DFT results

Calculations on triclinic Co6O12H5 (P-1) with r2SCAN+U yield a cell volume per atom of 8 Å³ per atom.
Calculations on SiO2 (C2/m) with r2SCAN+rVV10 yield a ΔEf of -3.0 eV/atom. In experiments on SiO2 (P3121), the formation enthalpy is -910.9 kJ/mol (298 K, Kubaschewski thermochemical tables).
Calculations on triclinic W4(N2H)(N3)23 (P1) with HSE06+D3 yield a calculated energy gap of 1.8 eV.
Calculations on trigonal Ca7Mn16ZnAs16 (P3m1) with r2SCAN yield a net magnetization of 0.0 Bohr magnetons per atom.
Calculations on Cu6Hg3As4S12 (R3) with HSE06 yield a ΔEf of -0.3 eV/atom.
Calculations on rhombohedral RbCrTe2 (R-3m) with r2SCAN+rVV10 yield a cell volume per atom of 31 Å³ per atom.
With r2SCAN, we obtain for monoclinic NaSrCaInO4 (P2/c) a cell volume per atom of 14 Å³ per atom.
Calculations on tetragonal Ta16Ni3Si4 (P422) with r2SCAN yield a ΔEf of -0.3 eV/atom.
Calculations on tetragonal ordered GaSb0.5P0.5 (I-42d) with r2SCAN+rVV10 yield a compression modulus of 71 GPa.
With HSE06, we obtain for orthorhombic Ba2Sb2O7 (Imma) a calculated smallest direct gap of 3.21 eV and a calculated band gap including spin-orbit coupling of 2.86 eV.
Calculations on monoclinic Hf5Ta2N10 (C2/m) with r2SCAN yield a net magnetization of 0.0 Bohr magnetons per atom.
With r2SCAN, we obtain for tetragonal LaOI (I4/mmm) a cell volume per atom of 31 Å³ per atom. Experimentally, LaOI (P4/nmm) has a volume of 26.12 Å³/atom (diffraction).
Calculations on orthorhombic Hf6MnOs5(011) surface (Immm) (non-spin-polarized) with r2SCAN yield a surface energy σ of 3.0 J/m^2.
Calculations on triclinic EuAg7Mn7InF48 (P1) with r2SCAN+U yield a calculated energy gap of 0.6 eV.
Calculations on monoclinic Na2BiTaO6 (P21/c) with G₀W₀@r2SCAN yield a calculated fundamental band gap from G₀W₀ of 3.06 eV.
Calculations on rhombohedral SrCu9Al4(10-11) surface (R3c) with r2SCAN yield a surface energy σ of 1.4 J/m^2.
Calculations on trigonal Li2SnO3 (P3112) with r2SCAN yield a net magnetization of 0.0 Bohr magnetons per atom.
Calculations on the (111) surface of Ti5Ge4 (Pnma) with PBEsol yield a surface energy σ of 2.0 J/m^2.
Calculations on trigonal SiBCP (P3m1) with r2SCAN+rVV10 yield a cell volume per atom of 11 Å³ per atom.
With r2SCAN, we obtain for tetragonal Ba5Zr4O12 (I4/mmm) a net magnetization of 0.0 Bohr magnetons per atom.
Calculations on orthorhombic Zn5SbO7F (Pmn21) with r2SCAN+U, scaled to measurement yield a Mn²⁺ luminescence energy from r2SCAN+U of 2.53 eV.
With HSE06, we obtain for Ga2SbS2 (P3) a calculated energy gap of 1.5 eV.
With r2SCAN, we obtain for monoclinic K2Dy4Cu4S9(100) surface (C2/m) a surface energy σ of 0.6 J/m^2.
With r2SCAN, we obtain for rhombohedral ScTiC2 (R-3m) a cell volume per atom of 11 Å³ per atom.